First-principles data

We ran LDA on ordered Sn<sub>0.5</sub>Ge<sub>0.5</sub>O (Cm) and found that its formation energy is -1.21 eV per atom.
When ilmenite-type NiMnO<sub>3</sub> ((0001) in-plane biaxial strain of +1.6%) is calculated with PBE, the magnetic moment is 0.20 μB per atom. Measurements on unstrained NiMnO3 (R-3) find a saturation moment per atom of 0.152 μB (0 K).
When hafnium(IV) silicate (HfSiO<sub>4</sub>) (Cmmm) is calculated with GW (G0W0 from PBE), the calculated smallest direct gap is 3.765 eV.
When tetragonal GeS2 (I-42d) is calculated with HSE06, the calculated smallest direct gap is 3.525 eV.
When NaCl-type hafnium(IV) carbide is calculated with PBE, the volume is 12.5 Å³ per atom.
We ran PBEsol on GaB<sub>3</sub>As<sub>2</sub>Sb<sub>2</sub> (P3m1) (+1.6% strain applied along the [0001] axis) and found that its volume is 18.2 Å³ per atom.
We ran PBE+D3(BJ) on WTiLi<sub>2</sub>F<sub>12</sub> (R-3m) (under biaxial strain of +3% in the (0001) plane, other dimensions fixed) and found that its calculated band gap is 2.86 eV.
When AlTa<sub>3</sub>C<sub>4</sub> (Cmmm) is calculated with BLYP, the density of states within about 0.2 eV of the Fermi level is 0.301 states/eV per atom.
When gallium monophosphide (GaP) (R-3m) ((11-20) in-plane biaxial strain of +0.5%) is calculated with r2SCAN (remark: without LO-TO splitting), the highest zone-center phonon is 460 cm⁻¹. Experiment gives unstrained GaP (zinc blende, F-43m) a highest zone-centre phonon of 367 cm⁻¹ (Raman spectroscopy).
We ran LDA on TaNb (Cmmm) (on the lattice of TaW) and found that its density of states within about 0.2 eV of the Fermi level is 1.262 states/eV per atom and its mean Fermi velocity is 5.891 10⁵ m/s.
When Fe<sub>2</sub>NF<sub>2</sub>Cl (Pmmm) is calculated with PBEsol (remark: not the ground state), the formation energy is -0.92 eV per atom.
When CdZnS2 (R3m) is calculated with HSE06@PBE, the calculated smallest direct gap is 2.306 eV.
We ran SevenNet-0 (machine-learned potential) on HfBaO<sub>2</sub> (R3m) and found that its bulk modulus is 79 GPa.
When InAuI<sub>4</sub> (P-3m1) is calculated with LDA, the density of states within about 0.4 eV of the Fermi level is 0.754 states/eV per atom.
When ScY3O6 (P-3m1) is calculated with PBEsol (remark: doubtful), the hole mass (harmonic mean over directions) is 2.323 m_e.
When PbAuYMg (F-43m) is calculated with LAK, the calculated band gap is 0.00 eV.